Within DFT-r2SCAN, tetragonal AuInPd2 (space group P4/mmm) is found to have a calculated E_gap of 0.0 eV. Within DFT-r2SCAN, orthorhombic Rb3ClIBr (space group Imm2) is found to have a calculated E_gap of 4.5 eV. orthorhombic WMo2CoRu (space group Fmm2) was studied in DFT-PBEsol, where its calculated E_gap equals 0.0 eV. Within DD-r2SCANH, MgSiF6 (space group Fm-3m) is found to have a calculated E_gap of 14.7 eV. Within rev-vdW-DF2, orthorhombic In5N2As3 (space group Imm2) is found to have a calculated E_gap of 0.0 eV. tetragonal Al3P2Bi (space group P-4m2) (on the lattice of Al3P2Sb) was studied in r2SCAN0, where its calculated E_gap equals 1.5 eV. Within WC, orthorhombic InGaB2N4 (space group Amm2) (+3.6% uniaxial strain along [010]) is found to have a calculated E_gap of 1.7 eV. Within DFT-HSE06, rhombohedral Hg3ZnSe4 (space group R3m) is found to have a calculated E_gap of 0.2 eV. In experiments on unstrained AgAlO2 (R-3m), the optical gap is 3.6 eV (powder, diffuse reflectance). Within mTASK, delafossite AgAlO2 (space group R-3m) (+0.75% biaxial strain in the (10-10) plane) is found to have a calculated E_gap of 2.2 eV. Mg2Hg3Se3Te2 (space group R3m) (+1.5% biaxial strain in the (0001) plane) was studied in DFT-r2SCAN, where its calculated E_gap equals 0.0 eV. Within mBJ, monoclinic LiGaSTe (space group Cc) is found to have a calculated E_gap of 2.9 eV. Within r2SCAN+rVV10, monoclinic MgMoSe4 (space group C2/c) (+1.5% biaxial strain in the (010) plane) (remark: doubtful: the gap is so narrow that the bands may be crossed or inverted) is found to have a calculated E_gap of 0.1 eV. When unstrained Cu2ZnGeS4 (stannite, I-42m) is measured, the band gap is 2.25 eV (300 K, direct). Within DFT-PBEsol, stannite Cu2ZnGeS4 (space group I-42m) (+2.4% uniaxial strain along [001], other dimensions held) is found to have a calculated E_gap of 0.3 eV. trigonal TaNb3C2Sb2 (space group P3m1) was studied in DFT-HSE06, where its calculated E_gap equals 0.0 eV. orthorhombic Ta3Pd (space group Cmmm) was studied in DFT-PBEsol, where its calculated E_gap equals 0.0 eV. Within WC, cubic TiRuNiAl (space group F-43m) is found to have a calculated E_gap of 0.0 eV. In experiments on HgS (F-43m), the optical gap is 0.54 eV (film, absorption edge from transmission and reflection). β-HgS was studied in DFT-HSE06, where its calculated E_gap equals 0.5 eV. hexagonal BaCuAs (space group P-6m2) was studied in DFT-HSE06, where its calculated E_gap equals 0.6 eV. Within HSEsol+SOC, monoclinic HfZrSnS6 (space group Cm) is found to have a calculated E_gap of 1.4 eV. Within mBEEF, orthorhombic BiInO3 (space group Pna21) (+1.2% biaxial strain in the (001) plane) is found to have a calculated E_gap of 3.4 eV. cubic MnNb (space group Pm-3m) was studied in PBEsol+DMFT, where its calculated E_gap equals 0.0 eV. Within sX-LDA, HfZrO4 (space group P21/m) (on the lattice of HfTiO4) is found to have a calculated E_gap of 5.9 eV. Within HISS, Al3GaPAsSb2 (space group Amm2) is found to have a calculated E_gap of 1.3 eV. Within DFT-r2SCAN, Rh2PdZn3 (space group P4/mmm) (at 4 GPa) is found to have a calculated E_gap of 0.0 eV. monoclinic Cu2HgGeS2Se2 (space group C2) was studied in r2SCAN0, where its calculated E_gap equals 1.7 eV. orthorhombic CaYIr2Ga (space group Imm2) was studied in HISS, where its calculated E_gap equals 0.0 eV. Within DD-PBE0, cubic LiZrPtIn (space group F-43m) (+2% biaxial strain in the (001) plane, other dimensions held) is found to have a calculated E_gap of 1.2 eV. Within DFT-r2SCAN, two-layer pseudowollastonite (CaSiO3) (+2% biaxial strain in the (001) plane, other dimensions held) is found to have a calculated E_gap of 5.3 eV. orthorhombic Sn4SiGe3 (space group Pmm2) was studied in rev-vdW-DF2, where its calculated E_gap equals 0.0 eV. rhombohedral perovskite KNbO3 (-2% biaxial strain in the (11-20) plane) was studied in QSGW, where its calculated E_gap equals 4.3 eV. trigonal HfTiSSe3 (space group P3m1) (at 1.5 GPa) was studied in DFT-HSE06 (remark: doubtful), where its calculated E_gap equals 0.3 eV. Within DFT-HSE06, trigonal In2B4As3Sb3 (space group P3m1) is found to have a calculated E_gap of 0.0 eV.